Simulation summary

We ran GGA-PBEsol on Mo and found that its compressional wave velocity vp is 6.59 km s⁻¹, its S-wave velocity VS is 3.49 km s⁻¹ and its θD is 466 K. Experiment gives Mo (Im-3m) a longitudinal speed of sound of 6250 m/s (bcc), a transverse speed of sound of 3.35 km/s (polycrystal, 295 K) and a Debye temperature of 450 K (low-temperature value).
When 3R-InSe is calculated with r²SCAN, the cohesive energy is 3.14 eV atom⁻¹.